First-principles data

r2SCAN run on Heusler LiPd2Ge finished: mean density of states in a window of roughly ±0.4 eV centred on E_F = 0.416 states/eV per atom
PBEsol run on TaNbSi2C4 (P3m1), B substituting for Si (site 1 of 2), 1 in 8 finished: mean density of states in a window of roughly ±0.4 eV centred on E_F = 0.344 states/eV per atom
r2SCAN run on antiperovskite Mn3AgN (Pm-3m) finished: mean density of states in a window of roughly ±0.4 eV centred on E_F = 0.278 states/eV per atom, spin polarization near the Fermi level = -30.36 %, largest on-site spin moment = 3.644 μB [experiment: ordered moment = 3.1 μB (powder, for Mn, 4.2 K, neutron diffraction)]
PBE+D3(BJ) run on WVS2Se2 (P-6m2), As dopant on a S site, 1 in 8 finished: mean density of states in a window of roughly ±0.4 eV centred on E_F = 0.383 states/eV per atom, spin polarization near the Fermi level = -8.95 %, total spin moment per cell = 3.205 μB, largest on-site spin moment = 0.771 μB
PBE run on CdZrNi2In (Cmmm) (remark: doubtful: the average over energy may be far from the value at the Fermi level itself, and can even change the other way) finished: mean density of states in a window of roughly ±0.4 eV centred on E_F = 0.609 states/eV per atom
PBEsol run on Zr2Mo2C3Si (P6_3mc), Sc dopant on a Zr site (6-fold site), 25% Sc finished: mean density of states in a window of roughly ±0.4 eV centred on E_F = 0.388 states/eV per atom
PBEsol run on intermetallic TiMo3 (Pm-3n), Ta dopant on a Mo site, 1 in 24 finished: mean density of states in a window of roughly ±0.4 eV centred on E_F = 0.895 states/eV per atom
revTPSS run on GeSi3C3Sn (Cm), P dopant on a Si site (next to 4 C), 16.7% P finished: mean density of states in a window of roughly ±0.4 eV centred on E_F = 0.175 states/eV per atom
PBE run on Heusler VMn2Al, Ge dopant on an Al site, 1 in 8 (remark: doubtful) finished: mean density of states in a window of roughly ±0.4 eV centred on E_F = 0.685 states/eV per atom, spin polarization near the Fermi level = -81.46 %, total spin moment per cell = 14.95 μB, largest on-site spin moment = 1.357 μB
PBE run on intermetallic MoRu (P-6m2), Fe dopant on a Ru site, 1 in 18 finished: mean density of states in a window of roughly ±0.4 eV centred on E_F = 0.961 states/eV per atom, spin polarization near the Fermi level = -3.72 %, total spin moment per cell = 1.017 μB, largest on-site spin moment = 1.622 μB
LAK run on tantalum titanium nitride TaTiN2 (P-6) finished: mean density of states in a window of roughly ±0.4 eV centred on E_F = 0.327 states/eV per atom
r²SCAN+SOC run on ZnSiSb2 (R3m) finished: mean density of states in a window of roughly ±0.4 eV centred on E_F = 0.190 states/eV per atom
r2SCAN run on zirconium titanium silicide ZrTiSi4 (F222) finished: mean density of states in a window of roughly ±0.4 eV centred on E_F = 0.342 states/eV per atom
PBE run on intermetallic TaW (Cmmm), neutral vacant Ta site, 32-atom cell finished: mean density of states in a window of roughly ±0.4 eV centred on E_F = 0.744 states/eV per atom
PBE run on intermetallic MgAg2Al (Fm-3m) finished: mean density of states in a window of roughly ±0.4 eV centred on E_F = 0.237 states/eV per atom
PBE run on intermetallic SrTl (P4/mmm), K dopant on a Sr site, under +2.4% of biaxial strain in the (001) plane, 1 in 16 finished: mean density of states in a window of roughly ±0.4 eV centred on E_F = 0.575 states/eV per atom
PBEsol run on Nb2W2CN3 (Pm), Mn dopant on a W site (next to 2 C and 4 N), 1 in 6 finished: mean density of states in a window of roughly ±0.4 eV centred on E_F = 0.198 states/eV per atom, spin polarization near the Fermi level = 24.50 %, total spin moment per cell = 2.447 μB, largest on-site spin moment = 2.174 μB
PBEsol run on titanium tantalum aluminum carbide Ti2TaAlC2 (P6_3/mmc) finished: mean density of states in a window of roughly ±0.4 eV centred on E_F = 0.346 states/eV per atom
PBEsol run on manganese cobalt boride Mn3CoB4 (Pm) finished: mean density of states in a window of roughly ±0.4 eV centred on E_F = 0.608 states/eV per atom, spin polarization near the Fermi level = -17.20 %, largest on-site spin moment = 1.660 μB, energy of mixing ΔE_mix (reference states: CoB and MnB, both in space group Pnma) = 32.15 meV atom⁻¹
PBEsol run on nickeline (NiAs) (P63/mmc), (11-20) surface, 3.6 Å film finished: mean density of states in a window of roughly ±0.4 eV centred on E_F = 0.511 states/eV per atom
PBEsol run on yttrium aluminum germanide YAl2Ge2 (P-3m1), Ga dopant on a Ge site, 1 in 12 finished: mean density of states in a window of roughly ±0.4 eV centred on E_F = 0.293 states/eV per atom
PBEsol run on InGaPSb (Cm) finished: mean density of states in a window of roughly ±0.4 eV centred on E_F = 0.083 states/eV per atom
r2SCAN run on Pt8Ge3Si5 (Pm), neutral vacant Pt site (site 1 of 6), 32-atom cell finished: mean density of states in a window of roughly ±0.4 eV centred on E_F = 0.257 states/eV per atom
GFN1-xTB (tight binding) run on niobium tungsten selenide NbWSe4 (Pmma), As dopant on a Se site (next to 1 Nb and 2 W), 1 in 16 finished: mean density of states in a window of roughly ±0.4 eV centred on E_F = 0.735 states/eV per atom
revPBE run on Ta2NbCN2 (Amm2), Zr substituting for Ta, 25% Zr finished: mean density of states in a window of roughly ±0.4 eV centred on E_F = 0.335 states/eV per atom
MS2 run on W2Ti2C3Si (P-3m1) finished: mean density of states in a window of roughly ±0.4 eV centred on E_F = 0.391 states/eV per atom
r2SCAN run on KPb2 (Fd-3m) (remark: doubtful: the k-mesh, or the interpolation on it, may be too coarse) finished: mean density of states in a window of roughly ±0.4 eV centred on E_F = 0.364 states/eV per atom
PBE run on intermetallic TiCo2Al2 (I4mm) finished: mean density of states in a window of roughly ±0.4 eV centred on E_F = 0.752 states/eV per atom
PBE run on NaLi2TlTe3 (P4/mmm) (remark: doubtful) finished: mean density of states in a window of roughly ±0.4 eV centred on E_F = 0.414 states/eV per atom
PBE run on rock-salt NbC (Fm-3m) finished: mean density of states in a window of roughly ±0.4 eV centred on E_F = 0.380 states/eV per atom
PBE run on Hf3ZrC4 (R-3m), Ta substituting for Hf (site 2 of 2), 1 in 12 finished: mean density of states in a window of roughly ±0.4 eV centred on E_F = 0.158 states/eV per atom
r2SCAN run on intermetallic ZrTi2Ga4 (I4/mmm) finished: mean density of states in a window of roughly ±0.4 eV centred on E_F = 0.612 states/eV per atom